Computed values

A neutral native hydrogen interstitial in Ca2NH (dicalcium nitride hydride) (Fd-3m) (supercell size: 32 atoms) was studied in DFT (PBEsol), where its net μ_spin per cell equals 1 Bohr magnetons and its largest atomic spin magnetic moment equals 0.148 Bohr magnetons.
Within DFT (PBEsol), the (10-10) surface of Sc6PdSi2 (P-62m) (12.6 Å film) is found to have a density of states N(E) averaged over approximately E_F ± 0.2 eV of 1.449 states/eV per atom.
Iridium-site platinum (site 1 of 2) in Sc2Ir3Rh3B4 (P2/m) (1 out of 6) was studied in BEEF-vdW, where its density of states N(E) averaged over approximately E_F ± 0.4 eV equals 0.414 states/eV per atom.
Within DFT (PBEsol), niobium-site gold (6-fold site) in Nb3B2 (P4/mbm) (1 out of 18) is found to have a substitution energy E_sub of 3.81 eV.
Within HSE06+D3(BJ), selenium-site tellurium (site 1 of 5) in Sn3GeS3Se5 (Pm) (1 out of 10) is found to have a calculated widest gap in the density of states around E_F of 0.655 eV and a calculated energy gap between occupied and unoccupied states of 0.655 eV.
Within hybrid DFT (HSE06), a (0001)-oriented surface of HfSi2 (hafnium disilicide) (P6222) (11.3 Å thin film) (remark: doubtful) is found to have a density of states N(E) averaged over approximately E_F ± 0.2 eV of 0.322 states/eV per atom.
Within DFT (PBEsol), a neutral cobalt antisite on the copper site (site 2 of 2) in Co5Cu3 (Fmm2) (supercell size: 32 atoms) is found to have a density of states N(E) averaged over approximately E_F ± 0.4 eV of 1.039 states/eV per atom, a degree of spin polarisation around E_F of -64.83 %, a net μ_spin per cell of 33.54 Bohr magnetons and a largest atomic spin magnetic moment of 1.657 Bohr magnetons.
Within DFT (r2SCAN), Y2SnN (R-3m) is found to have a mean atomic volume of 20.8 Å3/atom.
Within BEEF-vdW, UNI (P4/nmm) is found to have a mean atomic volume of 25.8 Å3/atom. Experiment gives it a volume of 24.43 Å³/atom (diffraction).
Pb6STeSe4 (Cm) was studied in DFT (r2SCAN), where its calculated band gap E_g equals 0.75 eV.
Within Stillinger-Weber (force field), Cd4SeTe2S (Pm) is found to have a transverse sound velocity v_t of the polycrystalline aggregate of 2.115 km/s and a θ_D^el of 225.8 K.
Ga6P3As2Sb (Pm) was studied in DFT (r2SCAN), where its calculated widest gap in the density of states around E_F equals 0.813 eV and its calculated energy gap between occupied and unoccupied states equals 0.813 eV.
The (010) surface of LiCaGaN2 (P21/c) (13.8 Å film) was studied in DFT (PBEsol), where its electron affinity equals 2.10 eV.
Within DFT (r2SCAN), Bi substituting for Cd in Ag2CdGeS4 (Pmn21) (1 in 4) is found to have a substitution energy E_sub of 2.05 eV.
A (110)-oriented film of Y2NiIn (thickness ≈ 7 Å, indices referred to the ordered cell, Ga substituted for the outermost In) was studied in DFT (PBEsol), where its density of states N(E) averaged over approximately E_F ± 0.2 eV equals 0.779 states/eV per atom.
A (010) film of In5P2Sb3 (about 9 Å thick (on the ordered crystal's own axes)) was studied in DFT (PBEsol), where its WF equals 4.55 eV.